DFT results

AlAs (Pbam) | HSE06 | calculated band-gap energy: 2.30 eV [experimental value: AlAs (F-43m): band gap = 2.17 eV (300 K)]
monoclinic silver telluride (AgTe₇) (C2, no. 5) | r²SCAN+rVV10 | calculated band-gap energy: 0.46 eV
rhombohedral Sr₃BaCs₄As₄O₁₂ (R3, no. 146) | DD-r²SCANH with spin-orbit coupling | calculated band-gap energy: 6.56 eV
rhombohedral gallium aluminum antimonide (GaAlSb₂) (R3m, no. 160) | HSE06 | calculated band-gap energy: 1.05 eV
AlVO4 (Imma) | HSE06 | calculated band-gap energy: 2.59 eV
AcAs (Fm-3m), start: r²SCAN | GW (G0W0@r²SCAN) | calculated band-gap energy: 0.45 eV
monoclinic Cd₂B₉N₉ (P2/m, no. 10) | r2SCAN | calculated band-gap energy: 0.00 eV
UMgAsN (P4/nmm) | r2SCAN | calculated band-gap energy: 0.00 eV
β-Ga₂O₃ | HSE06 | calculated band-gap energy: 4.18 eV [experimental value: band gap = 4.9 eV (bulk)]
orthorhombic Cu₂GeO₃ (Amm2, no. 38) | HSE06 | calculated band-gap energy: 1.89 eV
cubic Ga₃Zn₄B₃O₁₃ (P4̄3n, no. 218) | HSE06 | calculated band-gap energy: 4.45 eV
Be2GeN2 (Cmc21) | HSE06 | calculated band-gap energy: 0.29 eV
rhombohedral Ta₃Al₅La₂Sr₆O₂₄ (R3̄m, no. 166) | r2SCAN | calculated band-gap energy: 3.86 eV
hexagonal Tl₂Si₂O₅ (P6₃/mmc, no. 194) | HSE06 | calculated band-gap energy: 4.04 eV
tetragonal GaGe₂P (I4̄2d, no. 122) | HSE06 | calculated band-gap energy: 1.02 eV
KBa4Be2Ti2B6O18ICl2 (P42nm) | r2SCAN | calculated band-gap energy: 3.81 eV
trigonal Mo₄Ga₃Se₁₀S (P3, no. 143) | DD-r²SCANH with spin-orbit coupling | calculated band-gap energy: 1.61 eV
CuHg3GaTe5 (C2221) | HSE06 | calculated band-gap energy: 0.44 eV
chalcopyrite SnMgAs₂ | HSE06+D3 | calculated band-gap energy: 1.47 eV
ICl3 (P212121) | HSE06+D3 | calculated band-gap energy: 3.22 eV
monoclinic SiP₄SeCl₂ (P2₁/c, no. 14) | DD-r²SCANH with spin-orbit coupling | calculated band-gap energy: 1.85 eV
trigonal scandium zirconium selenide (Sc₂ZrSe₃) (P3̄m1, no. 164) | r²SCAN+rVV10 | calculated band-gap energy: 0.00 eV
orthorhombic bismuth molybdenum oxide (Bi₂MoO₆) (Aea2, no. 41) | HSE06 | calculated band-gap energy: 3.52 eV [experimental value: Bi2MoO6 (orthorhombic gamma (Aurivillius), Pca21): band gap = 2.64 eV (powder, UV-visible diffuse reflectance)]
monoclinic yttrium vanadium hydride (YVH₆) (C2/m, no. 12) | HSE06 | calculated band-gap energy: 0.00 eV